Calculated properties

r²SCAN+D3(BJ) run on Zr2SnS2Se4 (P3m1) finished: heat of formation = -1.3 eV per atom
hybrid DFT (HSE06) run on Pd2In3 (P-3m1), -0.8% (0001) biaxial strain (remark: doubtful: the k-mesh, or the interpolation on it, may be too coarse) finished: ΔE vs. the undeformed cell = 1.403 meV atom⁻¹, mean biaxial stress (tension positive) = -1.368 GPa
PET-MAD-S 1.6+D3(BJ) (machine-learned potential) run on CdHg5S4Te2 (P3m1), uniaxial [11-20] strain of +3% (remark: without LO-TO splitting) finished: highest phonon wavenumber at q = 0 (without LO–TO splitting) = 278 cm^-1
hybrid DFT (HSE06) run on InGa2Al2P3Sb2 (Cm) finished: calculated band-gap energy = 0.7 eV
SevenNet-0 (machine-learned potential) run on In2Al3As3P2 (Imm2) finished: ΘD (elastic) = 303.3 K
N12 run on ScGaAl2O6 (R3m) finished: hole effective mass (harmonic mean over directions) = 0.995 m_0
vdW-DF-C09 run on CsKPbF6 (P3m1) finished: V/N = 17 Å³ per atom
MACE-MPA-0 (machine-learned potential) run on Cu4AgIn (C2/m), lattice fixed to that of Au4AgIn finished: minimum optical phonon frequency ω_min at the Γ point (imaginary modes negative) = -35.21 cm^-1
SevenNet-l3i5+D3(BJ) (machine-learned potential) run on Rh4SbAs3Se4 (R3) finished: heat of formation = -0.6 eV per atom
HISS run on MnSb2 (I4/mcm) finished: B0 = 58 GPa
PET-MAD-S 1.6 (machine-learned potential) run on V2In2N (R-3m) finished: V/N = 16 Å³ per atom
hybrid DFT (HSE06) run on ordered HgS0.375Se0.625 (R3m) finished: heat of formation = -0.3 eV per atom
DFT (r2SCAN) run on Y2NiZn (P4/mmm) (remark: doubtful) finished: average Fermi velocity = 4.369 10⁵ m/s
DFT (r2SCAN) run on bismuth dioxide (C2/c) (remark: without LO-TO splitting) finished: highest phonon wavenumber at q = 0 (without LO–TO splitting) = 656 cm^-1
PET-MAD-S 1.6 (machine-learned potential) run on CaHfN2 (R-3m) finished: V/N = 13 Å³ per atom
r²SCAN-L run on γ-magnesium orthogermanate, uniaxial [001] strain of +1.2% finished: V/N = 10 Å³ per atom; vs experiment: unstrained Mg2GeO4 (Fd-3m): volume 10.01 Å³/atom (diffraction)
r²SCAN+SOC run on ordered LuW0.5Mo0.5 (P4mm), lattice fixed to that of Sc2WMo finished: electronic DOS in a window of about ±0.2 eV centered on the Fermi energy = 0.700 states/eV per atom, average Fermi velocity = 3.793 10⁵ m/s
DFT (PBEsol) run on HgSbOSe (C2) (remark: doubtful: differences from other cells or methods may come from unequal k-meshes, smearings or other settings) finished: average ε∞ = 12.90
DFT (r2SCAN) run on HfZrTi2As2 (I4mm), at a pressure of 2.5 GPa finished: minimum optical phonon frequency ω_min at the Γ point (imaginary modes negative) = 105.8 cm^-1
DFT (r2SCAN) run on Sr3ZnMg3Si2 (P-62m), lattice fixed to that of Sr3ZnAl3Si2 finished: average nearest-neighbour interatomic distance = 2.891 angstrom, mean bond length between the Mg site and its 12 nearest neighbours = 3.194 angstrom
DFT (r2SCAN) run on Li6Cl2IBr3 (P1) finished: average ε∞ = 2.671, mean long-wavelength refractive index = 1.634
DFT (r2SCAN) run on TaTiW (Imma), on the lattice of ZrTiW finished: electron-phonon interaction constant lambda = 0.489, mean free path of electrons at 300 K = 2.827 nm
DFT (r2SCAN) run on Pb3Cd2SeTe4 (R-3m) finished: effective mass of electrons = 0.16 m_0
HSE12s run on YCdCu (I4mm) finished: calculated band-gap energy = 0.0 eV